Calculated properties

Crystal	Symmetry	Case	Theory	Remark	Result	expt.
CrB	Cmcm, #63	-	r2SCAN	without LO-TO splitting	highest zone-center phonon frequency 836 cm⁻¹	-
TiGeSi	Fdd2	-	PET-OMAD-S (machine-learned potential)	-	volume 15 Å³ per atom	-
ordered SnS0.5Se0.25Te0.25	Pm, #6	-0.5% biaxial strain parallel to (100)	LDA	-	computed smallest direct gap 0.748 eV	-
AgInI2	-	sheet, +1.6% uniaxial strain along a shortest lattice vector, other dimensions held	MACE-MPA-0 (machine-learned potential)	-	energy relative to the unstrained cell 0.488 meV/atom; uniaxial stress, positive in tension 0.181 N/m	-
CoPd	R-3m	-	r2SCAN	-	density of states within about 0.2 eV of the Fermi level 1.019 states/eV per atom; mean Fermi velocity 3.880 10⁵ m/s; spin polarisation near the Fermi level -74.79 %; largest spin moment on one atom 2.077 μB	CoPd (phase not stated): ordered moment 2 μB (for Co, neutron diffraction)
ordered HfS0.5Se1.5	P3m1, #156	uniaxially strained by +1.2% along [11-20]	PBE+D3(BJ)	-	mean transverse strain -0.217 %	-
ordered Zr0.5Ti0.5Si	Pmmm, #47	under an applied pressure of 12 GPa	PBEsol	-	density of states within about 0.2 eV of the Fermi level 0.481 states/eV per atom; mean Fermi velocity 5.219 10⁵ m/s	-
Cd3Mg3S5Se	P3m1, #156	-	PBEsol	-	hole mass (harmonic mean over directions) 0.525 m_e; shear modulus (Hill average) 17.18 GPa; Young's modulus (Hill average) 46.90 GPa; elastic constant C11 83.06 GPa; elastic constant C12 50.17 GPa	-
CdHgZnS3	P3m1, #156	+2% (0001) biaxial strain, out-of-plane dimension fixed	PET-MAD-S 1.6 (machine-learned potential)	-	energy relative to the unstrained cell 7.536 meV/atom; mean in-plane stress, positive in tension 2.464 GPa	-
Na2Co2B2O7	P-31c, #163	-	PBE+U	-	lattice constant a 5.005 Å; lattice constant c 15.40 Å	-
AlTaO4	Cmc21	+0.75% biaxial strain in the (001) plane	PBEsol	-	longest distance from Ta to its first shell of neighbours 2.025 Å; strain normal to the (001) plane -0.854 %	-
Sr2TiMnO6	P4/mmm, #123	-	r2SCAN	not the ground state	largest spin moment on one atom 2.727 μB	-
Ba2ZrSnO6	P4/mmm, #123	-	PBEsol	-	computed band gap 3.2 eV	BaZr0.5Sn0.5O3 (alloy, Pm-3m): band gap 4.2 eV (UV-vis diffuse reflectance at room temperature)
MgCr3Ni4O12	Im-3, #204	-	r2SCAN	-	net magnetic moment 0.6 μB per atom	-
otavite (CdCO3)	R-3c	+1.5% biaxial strain in the (0001) plane	RPBE	-	hole mass (harmonic mean over directions) 2.012 m_e; energy relative to the unstrained cell 2.483 meV/atom; mean in-plane stress, positive in tension 2.087 GPa	-
CoNiCu	I4mm, #107	uniaxially strained by -1% along [110]	PBEsol	-	density of states within about 0.2 eV of the Fermi level 0.866 states/eV per atom; mean Fermi velocity 3.285 10⁵ m/s; spin polarisation near the Fermi level -63.00 %; largest spin moment on one atom 1.663 μB; energy relative to the unstrained cell 0.503 meV/atom; uniaxial stress, positive in tension -1.484 GPa	-